DFT results

We ran DFT-r2SCAN on RhIr9Nb2 in P4/mmm, No. 123 and found that its formation energy per atom is -0.4 eV/atom.
When the (110) surface of FeCoSb4 in P2/m (11.2 Å film) is calculated with HSEsol, the calculated bandgap is 0.0 eV.
We ran DFT-r2SCAN on neutral As on the Te site (AsTe) in La2AsTe in P4/mmm, No. 123 (32-atom cell) and found that its average outward breathing displacement of the defect's nearest neighbours is -0.121 Å and its maximum change in position of a host atom is 0.127 Å.
We ran DFT-HSE06 on a neutral missing As atom (VAs) (site 2 of 6) in Al6GaPAs6 in R3m, No. 160 (42-atom cell, from the pure elements) (remark: doubtful: it includes the strain energy of another functional's geometry) and found that its E_f is 4.6 eV.
When Co2Ge (dicobalt germanide) in Pnma, No. 62 is calculated with PBEsol+DMFT, the largest screened d-shell local moment in the paramagnetic phase is 0.383 μB, the largest unscreened (instantaneous) d-shell local moment is 1.452 μB and the quasiparticle mass enhancement factor m*/m_b is 1.708.
When Rh replacing Zn (RhZn) (site 2 of 2) in 4H-zinc sulfide in P63mc, No. 186 (1 in 16) is calculated with mBEEF (remark: doubtful), the calculated maximum gap around the Fermi energy is 0.782 eV. Experimentally, undoped ZnS (4H, P63mc) has a band gap of 3.85 eV.
When a 2D sheet of ScSbSeTe2 in C2/m, No. 12 (1 layer) is calculated with HSE06+D3, the effective mass of electrons is 0.38 m₀.
When a 2D sheet of MoSnPtS6 in P312, No. 149 (1 layer) is calculated with DFT-r2SCAN (remark: doubtful: it includes the strain energy of another functional's geometry), the formation energy per atom is -0.4 eV/atom.
We ran HSEsol on GaAl3P3As in Pm and found that its calculated maximum gap around the Fermi energy is 1.923 eV and its calculated energy gap between occupied and unoccupied states is 1.923 eV.
We ran DFT-PBEsol on the (110) surface plane of Cu4PdY5 in P4/mmm, No. 123 (9.7 Å film) and found that its work function φ is 3.3 eV.
When BiSbSe2Te in R3m, No. 160 is calculated with PET-OMat-S+D3(BJ) (machine-learned potential), the bulk modulus K is 33 GPa. Measurements on BiSbSe2Te (alloy, R-3m) find a bulk modulus of 46.5 GPa (high-pressure X-ray diffraction).
We ran DFT-PBEsol on AlPd4Ag2 in P1, No. 1 and found that its N(E) within ~0.4 eV of E_F is 0.441 states/eV per atom and its ΔH_mix relative to Ag6Al (R-3) and Pd6Al (R-3) is -42.24 meV per atom.
We ran HSEsol on Ni3V in P63/mmc, No. 194 and found that its calculated bandgap is 0.0 eV.
When Mn substituting for Si in chalcopyrite MgSiAs2 in I-42d (1 in 8) is calculated with DFT-r2SCAN, the substitution energy is 1.0 eV.
When Sn replacing In (SnIn) (4-fold site) in In7Pd3 in Im-3m, No. 229 (1 in 28) is calculated with PET-MAD-S 1.6 (machine-learned potential), the substitution energy is 0.3 eV.
We ran TASK on neutral F at an interstitial site (F_i) in cubic barium zirconate (40-atom cell) and found that its total magnetic moment per cell is 1 μB and its maximum local spin moment is 0.660 μB.